DFT results

We ran SevenNet-0 (machine-learned potential) on chalcopyrite CuTlSe$_2$ and found that its atomic volume is 26.6 Å3/atom. In experiments on it, the volume is 24.81 Å³/atom (diffraction).

We ran r²SCAN on ordered Mg$_{0.5}$Cd$_{0.5}$S (space group R3m, No. 160) (at 3 GPa) (remark: without LO-TO splitting) and found that its highest Γ-point phonon frequency is 367 cm^-1.